DFT results

We ran r2SCAN meta-GGA on hexagonal WSi2 (space group P6422) (remark: doubtful: it includes the strain energy of another functional's geometry) and found that its formation energy is -0.2 eV per atom. As measured, WSi2 (MoSi2-type, C11b, I4/mmm) has a formation enthalpy of -92 kJ/mol, or -0.318 eV/atom (298 K).

We ran DFT (PBEsol) on BaNbSbO6 (space group P312, trigonal) (remark: doubtful: the cell and its end members may not have kept one structure) and found that its energy of mixing from BaSb2O6 and BaNb2O6 in the P-31m structure is 47.07 meV/atom.

We ran DFT-LDA on TaWS2Te2 (space group Cm, monoclinic) (remark: doubtful: it includes the strain energy of another functional's geometry) and found that its formation energy is -0.6 eV per atom.

We ran DFT-LDA on the (100) face of YAP (YAlO3) (thickness t = 8.0 Å) (remark: doubtful: it includes the strain energy of another functional's geometry) and found that its surface energy is 2.0 J/m².

When 3C-SiC (space group F-43m, cubic) is calculated with MACE-MPA-0 (machine-learned potential), the shear modulus (Hill average) is 159.0 GPa, the Young's modulus (Hill average) is 383.5 GPa, the elastic constant C11 is 341.4 GPa, the elastic constant C12 is 155.3 GPa, the elastic constant C44 is 227.6 GPa and the Poisson's ratio (Hill average) is 0.206. Experiment gives SiC (F-43m) a shear modulus of 192 GPa (zinc blende (3C, beta), quoted earlier experiment), a Young's modulus of 410 GPa (beta, ceramic, sintered), a C11 of 390 GPa (cubic), a C12 of 142 GPa (β, single crystal, 298 K), a C44 of 251 GPa (3C, Brillouin spectroscopy) and a Poisson's ratio of 0.16 (β, cubic, polycrystal, CVD material).

We ran optB88-vdW on a two-dimensional structure of ordered Hf0.5Zr0.5SnS4 (space group Pm, monoclinic) (number of layers: 1) and found that its mean electron effective mass is 0.74 electron masses.

We ran DFT-LDA on the (001) face of TiMo2 intermetallic (space group Fmmm, orthorhombic) (thickness t = 19.7 Å) and found that its density of states within about 0.2 eV of the Fermi level is 1.029 states/eV per atom.

When In substituting for Zn (InZn) (site 2 of 2) in beryllium zinc sulfide (BeZn2S3) (space group P3m1, trigonal) (5.56% In substitution) is calculated with DFT-LDA, the calculated widest gap near the Fermi level is 2.056 eV and the calculated gap between filled and empty levels is 0.000 eV.